Calculated properties

Task: estimate the MACE-MPA-0+D3(BJ) (machine-learned potential) result for Al5ScN6 (space group R32, rhombohedral).
Answer: lowest optical phonon frequency at Γ (imaginary shown as negative) 132.2 cm⁻¹

Task: estimate the PBE result for Al2LaGe2 (space group P-3m1, trigonal).
Answer: volume 23 Å3/atom
Measurements on Al2LaGe2 (P-3m1) find a volume of 22.43 Å³/atom (diffraction).

Q: What does MACE-MPA-0 (machine-learned potential) give for Ni9Pt2Co (space group P4/mmm)?
A: The elastic stiffness constant C44 is 128.7 GPa.

Q: What does rVV10 give for GaInS2 (space group P63mc, hexagonal)?
A: The volume is 25 Å3/atom.

Q: What does rev-vdW-DF2 give for GaP (space group P-6m2, hexagonal)?
A: The volume is 23 Å3/atom.
In the lab, GaP (F-43m) shows a volume of 20.24 Å³/atom (diffraction).

Task: estimate the PBEsol result for SnTi2Ba3O9 (space group P4/mmm, tetragonal).
Answer: density ρ 6.515 g cm⁻³, mean nearest-neighbour distance 2.156 Å, length of lattice vector a 4.035 Å, length of lattice vector c 12.06 Å and mean Ba-site bond distance (CN = 12) 2.850 Å

Q: What does PBEsol give for smithsonite (ZnCO3) (space group R-3c, rhombohedral)?
A: The length of lattice vector a is 4.665 Å, the length of lattice vector c is 14.88 Å, the density ρ is 4.454 g cm⁻³ and the mean nearest-neighbour distance is 1.456 Å.
Experimentally, it has a = 4.653, c = 15.026 Å (smithsonite) and a density of 4.4 g/cm³ (smithsonite).

Task: estimate the PBE result for Li6SiWTe8 (space group P-42m, tetragonal) ((001)-plane biaxial strain: -0.8%).
Answer: out-of-plane strain normal to (001) 0.211 %

Task: estimate the rigid-ion Morse (force field) result for Ge3SiO8 (space group R-3, rhombohedral) (uniaxial strain ε = -1.6% along [1-100]).
Answer: strain energy per atom 2.229 meV atom⁻¹ and uniaxial tensile stress (negative in compression) -5.240 GPa

Q: What does r²SCAN give for cubic ReO3 (space group Pm-3m, cubic) (uniaxial strain ε = -1% along [001]) (remark: doubtful)?
A: The D(E) averaged from about 0.2 eV below to about 0.2 eV above EF is 0.215 states/eV per atom.

Task: estimate the HSE06@PBE result for BiAl2Br (space group Cm, monoclinic) (remark: doubtful: the step to a band edge, which was taken from another method's bands, may not hold here).
Answer: calculated direct band gap 0.581 eV

Q: What does PBEsol give for Sc3GaIn2N6 (space group Cm, monoclinic)?
A: The density ρ is 5.123 g cm⁻³, the mean nearest-neighbour distance is 2.053 Å, the length of lattice vector a is 12.21 Å, the cell length b is 3.489 Å, the length of lattice vector c is 8.037 Å and the angle β between the conventional lattice vectors a and c is 101.2 deg.

Q: What does r²SCAN give for WV2RuO10 (space group Pmn21, orthorhombic) (+3% biaxial strain in (001), no Poisson relaxation) (remark: doubtful: the average over energy may be far from the value at the Fermi level itself, and can even change the other way)?
A: The D(E) averaged from about 0.4 eV below to about 0.4 eV above EF is 0.218 states/eV per atom.

Task: estimate the PW91 result for alpha-Sn (uniaxial strain ε = +1.6% along [001]).
Answer: D(E) averaged from about 0.2 eV below to about 0.2 eV above EF 0.068 states/eV per atom

Q: What does r²SCAN give for NbNi3 (space group Pmmn) (-3% biaxial strain in the (001) plane)?
A: The calculated band gap Eg is 0.0 eV.

Task: estimate the rigid-ion Morse (force field) result for rutile GeO2 ((001)-plane biaxial strain: -1.5%).
Answer: strain energy per atom 7.004 meV atom⁻¹ and average of the two in-plane principal stresses (tension taken as positive) -8.185 GPa

Task: estimate the rSCAN result for NiPdBaAs2 (space group I-4m2, tetragonal) ((110)-plane biaxial strain: +1%).
Answer: D(E) averaged from about 0.2 eV below to about 0.2 eV above EF 0.662 states/eV per atom

Q: What does GW (G0W0 from PBE) give for CaBaF4 (space group P4/mmm, tetragonal)?
A: The calculated band gap Eg is 9.3 eV.

Q: What does r²SCAN give for Ti3HfSi4 (space group Pm, monoclinic) (remark: doubtful: it includes the strain energy of another functional's geometry)?
A: The formation energy per atom is -0.8 eV per atom.

Task: estimate the LDA result for GeBi4Te7 (space group P-3m1).
Answer: volume 32 Å3/atom

Task: estimate the PET-OMAD-S (machine-learned potential) result for C40 TaSi2.
Answer: compression modulus 179 GPa
In the lab, it shows a bulk modulus of 192.5 GPa (295 K, resonant ultrasound spectroscopy).

Q: What does PBE+D3(BJ) give for Sb2Se3 (space group Pnma) (-0.5% uniaxial strain along [001])?
A: The length of lattice vector a is 11.70 Å, the cell length b is 3.995 Å, the length of lattice vector c is 11.26 Å, the density ρ is 6.067 g cm⁻³, the mean nearest-neighbour distance is 2.693 Å and the shortest Se–neighbor distance in the first coordination shell is 2.643 Å.
In the lab, Sb2Se3 (orthorhombic, Pnma) shows a = 11.775, b = 3.975, c = 11.626 Å (300 K, Pnma setting, powder XRD, on the paper's own axes). In the lab, unstrained Sb2Se3 (orthorhombic, Pnma) shows a density of 5.8 g/cm³.

Task: estimate the LDA result for MgBaTe2O7 (space group Ama2, orthorhombic) (uniaxial strain ε = -3% along [100]).
Answer: calculated band gap Eg 2.1 eV

Q: What does PBE give for wurtzite CdSe (space group P63mc) (+2% uniaxial strain along [0001], other dimensions held) (remark: without LO-TO splitting)?
A: The highest optical phonon frequency at Γ is 165 cm⁻¹.

Task: estimate the PBE0@PBE result for W2S3Te (space group P3m1, trigonal) (uniaxial strain ε = +0.5% along [1-100]).
Answer: calculated band gap Eg 1.7 eV

Q: What does vdW-DF-C09 give for VIr3O8 (space group Cmmm, orthorhombic) (at the lattice parameters of Nb3VO8)?
A: The magnetic moment is 0.0 μB/atom.

Task: estimate the PBE+D3(BJ) result for Se (space group P3121, trigonal) (uniaxial strain ε = +1% along [11-20]).
Answer: calculated direct band gap 0.527 eV
In experiments on unstrained Se (P3221), the smallest direct gap is 1.95 eV (at an unstated temperature).

Q: What does MACE-MPA-0 (machine-learned potential) give for CoFe2Mn (space group R-3m, rhombohedral)?
A: The lowest optical phonon frequency at Γ (imaginary shown as negative) is 82.43 cm⁻¹.

Task: estimate the PBEsol result for TaWS4 (space group Pm, monoclinic) (at the lattice parameters of WReS4).
Answer: calculated band gap Eg 0.0 eV

Q: What does PW91 give for an ultrathin sheet of TaHf3Se8 (remark: doubtful: it includes the strain energy of another functional's geometry)?
A: The formation energy per atom is -1.2 eV per atom.

Task: estimate the MACE-MPA-0 (machine-learned potential) result for Cr3Nb2Zr3N8 (space group Pm, monoclinic).
Answer: G_VRH 95.25 GPa, Hill Young's modulus EH 250.5 GPa, isotropic Poisson ratio (VRH) 0.315, polycrystalline longitudinal elastic wave velocity vl 7.013 km s⁻¹, transverse sound velocity vt of the polycrystalline aggregate 3.646 km s⁻¹ and elastic-constant Debye temperature TD 554.1 K

Q: What does PBE give for L21 SnNi2Cu?
A: The volume is 13 Å3/atom.
As measured, it has a volume of 13.05 Å³/atom (diffraction).